{"compound": "hexagonal nickel disulphide", "space_group": "P6₃mc, #186", "system": "uniaxial [112̄0] strain of -3.6%, laterally clamped", "method": "r2SCAN-L", "density of states N(E) averaged over approximately EF ± 0.2 eV [states/eV per atom]": 0.327}
{"compound": "orthorhombic V₅Ir", "space_group": "Cmmm, #65", "system": "+3% (100) biaxial strain, out-of-plane dimension fixed", "method": "PET-OMAD-S (machine-learned potential)", "E_strained − E_unstrained [meV/atom]": 31.64, "average in-plane normal stress (+ tensile, − compressive) [GPa]": 12.11}
{"compound": "monoclinic ordered Sn₀.₂Ge₀.₈Te", "space_group": "Cm, #8", "method": "PBEsol", "minimum first-shell coordination distance d_min of Te [Å]": 2.837, "distance from Te to its farthest first-shell neighbor [Å]": 3.235}
{"compound": "Ti4ZrTe10", "space_group": "P-3m1", "method": "optB88-vdW", "remark": "doubtful: it includes the strain energy of another functional's geometry", "ΔHf [eV atom⁻¹]": -0.75}
{"compound": "rhombohedral Rb₃KIn₄Sb₄H₄", "space_group": "R3m, #160", "method": "HSE06", "electron effective mass m* [m_0]": 0.09}
{"compound": "TiMoIr2Co4", "space_group": "Amm2", "method": "PBEsol", "ΔHf [eV atom⁻¹]": -0.32}
{"compound": "tetragonal Cu₄Ag₅", "space_group": "I4/mmm, #139", "method": "PBEsol", "cell volume per atom [Å3/atom]": 14.4}
{"compound": "orthorhombic ordered Zr₀.₅Ti₀.₅O₂", "space_group": "Pmmm, #47", "system": "-1.2% strain applied along the [010] axis", "method": "rSCAN", "orientationally averaged effective hole mass (harmonic average) [m_0]": 2.138}
{"compound": "orthorhombic Co₂Ir₃Al₄", "space_group": "Pmmm, #47", "system": "parallel spin configuration", "method": "AM05", "magnetic moment [μB per atom]": 0.41}
{"compound": "tetragonal Cu₄AgAl₅", "space_group": "P4/mmm, #123", "method": "r2SCAN", "bulk modulus [GPa]": 120}
{"compound": "Nb2RuAl3", "space_group": "P63/mmc", "method": "HSE06", "calculated electronic band gap [eV]": 0.00}
{"compound": "Zr8Ru3Pd", "space_group": "P4/mmm", "method": "PBEsol", "bulk modulus [GPa]": 146}
{"compound": "orthorhombic CaAuO₂", "space_group": "Cmmm, #65", "system": "same cell size and shape as SrAuO₂", "method": "r2SCAN", "density of states N(E) averaged over approximately EF ± 0.2 eV [states/eV per atom]": 0.055, "VRH shear modulus G [GPa]": 34.05, "isotropic Young's modulus in the Voigt–Reuss–Hill (VRH) scheme [GPa]": 86.69, "ν_VRH": 0.273, "polycrystalline longitudinal sound velocity [km s⁻¹]": 3.905, "polycrystalline transverse sound velocity [km s⁻¹]": 2.182}
{"compound": "trigonal VHfPtSe₆", "space_group": "P3m1, #156", "method": "rev-vdW-DF2", "calculated density [g cm⁻³]": 7.480, "average nearest-neighbor distance ⟨dNN⟩ [Å]": 2.573, "unit-cell parameter a [Å]": 3.663, "lattice parameter c [Å]": 17.16, "average distance from the Hf site to its 6 nearest neighbors [Å]": 2.661}
{"compound": "trigonal VWS₃Se", "space_group": "P3m1, #156", "method": "PBEsol+DMFT", "calculated electronic band gap [eV]": 0.00}
{"compound": "orthorhombic diindium pentatelluride", "space_group": "Cmc2₁, #36", "method": "rev-vdW-DF2", "calculated electronic band gap [eV]": 0.63}
{"compound": "orthorhombic FeSnPb", "space_group": "Ima2, #46", "system": "spins antiparallel between neighbouring (110) planes", "method": "PBEsol", "cell volume per atom [Å3/atom]": 19.7}
{"compound": "tetragonal CuZnHgBSe₄", "space_group": "I4̄, #82", "system": "+0.5% strain applied along the [100] axis", "method": "HSE06", "lattice parameter c [Å]": 10.53, "calculated density [g cm⁻³]": 6.450, "average nearest-neighbor distance ⟨dNN⟩ [Å]": 2.244, "minimum first-shell coordination distance d_min of Se [Å]": 2.074, "distance from Se to its farthest first-shell neighbor [Å]": 2.074}
{"compound": "Co6BSn2", "space_group": "P-62m", "method": "r2SCAN", "magnetic moment [μB per atom]": 0.87}
{"compound": "monoclinic K₂AgAuSe₂", "space_group": "C2/m, #12", "method": "HSE06", "cell volume per atom [Å3/atom]": 30.7}
{"compound": "beta-molybdenum digermanide", "space_group": "I4/mmm, #139", "observed": "MoGe2 (Pnma): volume 15.65 Å³/atom (diffraction)", "method": "SG4", "cell volume per atom [Å3/atom]": 14.8}
{"compound": "tetragonal CdSn₂S₃", "space_group": "I4/mmm, #139", "system": "I4mm ordered phase", "method": "HSE06", "calculated electronic band gap [eV]": 0.00}
{"compound": "tetragonal Nb₂Mn₄GeSi", "space_group": "P4/mmm, #123", "method": "PBEsol+SOC", "density of states N(E) averaged over approximately EF ± 0.2 eV [states/eV per atom]": 0.939, "largest local spin magnetic moment μ_spin [μB]": 0.387, "largest orbital moment magnitude on any atom [μB]": 0.028}
{"compound": "orthorhombic YCrFeCoC", "space_group": "Pmmm, #47", "method": "PET-OMat-S (machine-learned potential)", "VRH shear modulus G [GPa]": 71.38, "isotropic Young's modulus in the Voigt–Reuss–Hill (VRH) scheme [GPa]": 183.0, "ν_VRH": 0.282, "polycrystalline longitudinal sound velocity [km s⁻¹]": 5.770, "polycrystalline transverse sound velocity [km s⁻¹]": 3.181, "Debye temperature derived from elastic moduli [K]": 453.6}
{"compound": "orthorhombic CFN", "space_group": "Pmmn, #59", "method": "r2SCAN+D3(BJ)", "ΔHf [eV atom⁻¹]": -0.07}
{"compound": "Al5PtPd2", "space_group": "I4/mmm", "system": "on the lattice of Al5PtNi2", "method": "EAM (force field)", "stiffness matrix element C44 [GPa]": 71.50, "ν_VRH": 0.360, "polycrystalline longitudinal sound velocity [km s⁻¹]": 5.657, "polycrystalline transverse sound velocity [km s⁻¹]": 2.649, "Debye temperature derived from elastic moduli [K]": 362.9}
{"compound": "yttrium hypocarbide electride", "space_group": "R3̄m, #166", "method": "PBEsol", "density of states N(E) averaged over approximately EF ± 0.2 eV [states/eV per atom]": 0.930, "mean Fermi speed [10⁵ m/s]": 2.275}
{"compound": "monoclinic yttrium pentaphosphide", "space_group": "P2₁/m, #11", "system": "+1% strain applied along the [100] axis", "method": "MACE-MPA-0+D3(BJ) (machine-learned potential)", "E_strained − E_unstrained [meV/atom]": 0.245, "uniaxial stress (tension positive) [GPa]": 0.415}
{"compound": "CdZn5O6", "space_group": "P3m1", "method": "MACE-MPA-0 (machine-learned potential)", "ΔHf [eV atom⁻¹]": -1.48}
{"compound": "cubic Y₂AuMg", "space_group": "Fm3̄m, #225", "system": "+2% (111) biaxial strain, out-of-plane dimension fixed", "method": "LDA", "density of states N(E) averaged over approximately EF ± 0.2 eV [states/eV per atom]": 0.906, "mean Fermi speed [10⁵ m/s]": 3.212}
{"compound": "tetragonal PdMn", "space_group": "P4/mmm, #123", "method": "PBEsol+SOC", "calculated electronic band gap [eV]": 0.00}
{"compound": "monoclinic VSn₂PtS₈", "space_group": "P2/m, #10", "system": "-1.2% strain applied along the [100] axis", "method": "rev-vdW-DF2", "magnetic moment [μB per atom]": 0.08}